Simulation summary

According to r2SCAN, Al2Ni (P-62m, no. 189) has an εd of occupied Ni states of -2.67 eV.
According to r2SCAN, HfCuF2 (P2, no. 3) (remark: the magnetic order is undecided) has a net magnetic moment μ of 0.02 μB per atom.
According to r²SCAN+rVV10, SiAs2S5 (R-3m) has a V/N of 19.6 Å^3/atom.
According to r2SCAN, Au3Ir2 (P-3m1, no. 164) has a density ρ of 20.02 g/cc, an E_compound − E_competing phases of 47 meV per atom, an E_coh of 4.86 eV atom⁻¹ and a DOS(EF) of 0.53 per eV per atom.
According to r2SCAN, YSi2 (R-3m, no. 166) has a net magnetic moment μ of 0.00 μB per atom.
At the r2SCAN level, the (100) surface of NbO2 (I41/a) shows a specific surface energy of 1.24 J/m².
According to r²SCAN+rVV10, HgNaAs (F-43m, no. 216) has a net magnetic moment μ of 0.00 μB per atom.
At the r²SCAN+rVV10 level, NiNbAs2 (Pnma, no. 62) (spin-paired calculation) shows a V/N of 15.3 Å^3/atom. In the lab, NiNbAs2 (Pnma) shows a volume of 15.42 Å³/atom (diffraction).
According to r²SCAN+rVV10, BiGaTiS5 (P212121) has a density ρ of 4.65 g/cc, an E_compound − E_competing phases of 57 meV per atom and an E_coh of 4.14 eV atom⁻¹.
At the HSE06 level, CrAl3O6 (R-3, no. 148) shows a calculated VBM–CBM gap of 5.67 eV.
According to r2SCAN, SrFeZnGeAs (P4/nmm) has a density ρ of 5.76 g/cc, an E_coh of 3.42 eV atom⁻¹ and a DOS(EF) of 0.204 per eV per atom.
According to r2SCAN, VZrTbO6 (P-1, no. 2) has a density ρ of 6.24 g/cc and an E_compound − E_competing phases of 53 meV per atom.
According to r²SCAN+rVV10, PbS2 (P-3m1) has an elastic shear modulus of 15 GPa and a modulus of elasticity of 40 GPa.
At the r²SCAN+rVV10 level, MnSb2Se4 (R-3m) shows a heat of formation of -0.45 eV atom⁻¹.
According to r2SCAN, BiVZr2 (I4/mcm, no. 140) has a density ρ of 8.43 g/cc, an E_compound − E_competing phases of 28 meV per atom, an E_coh of 4.87 eV atom⁻¹ and a DOS(EF) of 0.86 per eV per atom.
At the r²SCAN+U level, VCrO3 (P1, no. 1) shows a density ρ of 5.04 g/cc and an E_compound − E_competing phases of 9 meV per atom.
According to r²SCAN+rVV10, HfZn3PN5 (Cmc2_1, no. 36) has a calculated VBM–CBM gap of 2.07 eV.
At the r²SCAN+rVV10 level, ScFe2SbS5 (P-1, no. 2) shows a heat of formation of -0.91 eV atom⁻¹.
At the r2SCAN level, AgPt3O (P2_1/c, no. 14) (remark: the magnetic order is undecided) shows a net magnetic moment μ of 0.11 μB per atom.
According to HSE06, RuCa2SbO7 (Imma, no. 74) has an average altermagnetic splitting ⟨ΔE⟩ from HSE06 of 0.055 eV.
According to r²SCAN+U, Mo4Gd4O11 (Pbam, no. 55) has a calculated minimum vertical gap between the valence and conduction bands of 1.78 eV.
According to r2SCAN, Sn3Si (Im-3m) has a density ρ of 6.25 g/cc, an E_compound − E_competing phases of 354 meV per atom, an E_coh of 3.26 eV atom⁻¹ and a DOS(EF) of 0.50 per eV per atom.
At the r²SCAN+rVV10 level, HfZn3S5 (Pm, no. 6) shows a V/N of 20.3 Å^3/atom.
According to r2SCAN, CrFeS3 (R3c, no. 161) has a density ρ of 3.99 g/cc, an E_compound − E_competing phases of 78 meV per atom and an E_coh of 4.13 eV atom⁻¹.